{"compound": "ZrMgF6", "space_group": "Fm-3m", "method": "r²SCAN", "magnetic moment [Bohr magnetons per atom]": 0.00}
{"compound": "KCdCO3F", "space_group": "P-6", "method": "r²SCAN", "magnetic moment [Bohr magnetons per atom]": 0.00}
{"compound": "Ba4KAs3O", "space_group": "I4/mcm", "method": "r²SCAN+rVV10", "calculated direct gap E_g^dir [eV]": 1.54}
{"compound": "Hg6PF9Te4", "space_group": "I4/m", "method": "r²SCAN", "mass density [g/cm3]": 6.75, "signed distance to the hull of all other phases (positive above) [meV atom⁻¹]": -12, "cohesive energy [eV/atom]": 2.66}
{"compound": "Ruddlesden-Popper Ba2ZrO4", "space_group": "I4/mmm", "method": "DD-r²SCANH with spin-orbit coupling", "calculated bandgap energy [eV]": 5.65}
{"compound": "SrH2", "space_group": "I4/mmm", "system": "temperature: 300, doping: 20", "method": "scattering in proportion to the density of states in r²SCAN with spin-orbit coupling", "Seebeck coefficient at 300 K and an electron concentration of 10²⁰ cm⁻³ with a scattering rate proportional to the density of states [uV/K]": -117, "thermopower at p = 10²⁰ cm⁻³ and T = 300 K with a scattering rate proportional to the density of states [uV/K]": 28}
{"compound": "RbNa2CuO2", "space_group": "I4/mmm", "method": "r²SCAN+rVV10", "magnetic moment [Bohr magnetons per atom]": 0.00}
{"compound": "AlCuSi2P4", "space_group": "I-4", "method": "HSE", "calculated direct gap E_g^dir [eV]": 1.63}
{"compound": "InGeSe3", "space_group": "R-3", "method": "r²SCAN+rVV10 with independent particles and r²SCAN+rVV10's gap", "IPA optical dielectric constant": 9.13, "polarization anisotropy of the absorption onset [eV]": 0.40}
{"compound": "Sc3AsO6", "space_group": "I2_13", "method": "r²SCAN, of the electrons alone, at long wavelengths", "birefringence Δn": 0.000, "optical index n": 2.159}
{"compound": "spinel BeP2N4", "method": "HSE", "calculated bandgap energy [eV]": 5.02}
{"compound": "LaFrO2", "space_group": "P6_3/mmc", "method": "HSE06 with spin-orbit coupling", "calculated bandgap energy [eV]": 4.03}
{"compound": "Be4NiLa", "space_group": "P-6m2", "method": "r²SCAN+rVV10", "magnetic moment [Bohr magnetons per atom]": 0.00}
{"compound": "ordered PaSb0.5P0.5", "space_group": "R-3m", "method": "r²SCAN", "mass density [g/cm3]": 10.05, "cohesive energy [eV/atom]": 5.69, "N(E_F) [per eV per atom]": 1.431}
{"compound": "UCs2O4", "space_group": "I4/mmm", "experiment": "density = 6.6 g/cm³ (tetragonal, 298 K)", "method": "r²SCAN", "mass density [g/cm3]": 6.49, "signed distance to the hull of all other phases (positive above) [meV atom⁻¹]": -107, "cohesive energy [eV/atom]": 5.44}
{"compound": "Sn2Hg2Ba", "space_group": "I4/mmm", "method": "GGA-PBEsol", "magnetic moment [Bohr magnetons per atom]": 0.00}
{"compound": "PdSrH", "space_group": "P4/mmm", "method": "r²SCAN", "magnetic moment [Bohr magnetons per atom]": 0.00}
{"compound": "LiGaO2", "space_group": "Pna21", "experiment": "optical gap = 5.6 eV (at an unstated temperature, on a sample made by ion exchange), density = 4.19 g/cm³ (orthorhombic, class 2mm)", "method": "HSE", "calculated direct gap E_g^dir [eV]": 5.09, "mass density [g/cm3]": 4.18, "signed distance to the hull of all other phases (positive above) [meV atom⁻¹]": -100}
{"compound": "Cu2As", "space_group": "P4/nmm", "method": "GGA-PBEsol", "Allen–Dynes logarithmic average frequency [meV]": 10.9, "London penetration depth λ_L in the clean limit [nm]": 37, "superconducting coherence length in the clean limit [nm]": 2487, "electron–phonon coupling constant times mean square phonon energy [meV²]": 87, "thermodynamic critical field H_c at 0 K [mT]": 3}
{"compound": "HfCoGe", "space_group": "Pnma", "method": "r²SCAN", "V/N [Å³ per atom]": 15.1}
{"compound": "YPO4", "space_group": "Cmcm", "experiment": "YPO4 (I41/amd): optical gap = 8.55 eV (powder, 7 K, exciton peak in VUV luminescence excitation spectrum)", "method": "HSE", "calculated bandgap energy [eV]": 7.70}
{"compound": "BaSrPt2C6", "space_group": "P6mm", "method": "r²SCAN", "300 K resistivity of 8-nm-wide square nanowires calculated with the r²SCAN functional [μΩ-cm]": 15.3}
{"compound": "double perovskite MgBa2TeO6", "method": "HSE", "V/N [Å³ per atom]": 13.4}
{"compound": "NaAlH4", "space_group": "I-4", "experiment": "NaAlH4 (I41/a): volume = 11.92 Å³/atom (diffraction)", "method": "GGA-PBEsol", "V/N [Å³ per atom]": 13.7}
{"compound": "IrCr", "space_group": "P4/mmm", "method": "r²SCAN", "enthalpy of formation [eV/atom]": -0.24}
{"compound": "CuGaBr4", "space_group": "P-42c", "method": "r²SCAN+rVV10", "mass density [g/cm3]": 4.49, "signed distance to the hull of all other phases (positive above) [meV atom⁻¹]": -27, "cohesive energy [eV/atom]": 2.94}
{"compound": "LiBa2AgH6", "space_group": "P4/mmm", "method": "r²SCAN", "magnetic moment [Bohr magnetons per atom]": 0.00}
{"compound": "RuSi4", "space_group": "R-3m", "method": "r²SCAN", "magnetic moment [Bohr magnetons per atom]": 0.00}
{"compound": "NbTlTeO5", "space_group": "Cc", "method": "r²SCAN+rVV10", "mass density [g/cm3]": 6.61, "signed distance to the hull of all other phases (positive above) [meV atom⁻¹]": 23, "cohesive energy [eV/atom]": 5.11}
{"compound": "IrSiP", "space_group": "Pmn2_1", "method": "r²SCAN, of the electrons alone, at long wavelengths", "optical index n": 4.160, "birefringence Δn": 0.451}
{"compound": "Nb3Ta2S2", "space_group": "I4/mmm", "method": "r²SCAN, from the Fermi surface", "average plasma frequency [eV]": 3.72}
{"compound": "Na2CaC2O6", "space_group": "P1", "system": "temperature: 800", "method": "PET-MAD, by heating in classical dynamics", "transition temperature T_tr for the first symmetry change of the mean structure (uMLIP molecular dynamics) [K]": 125}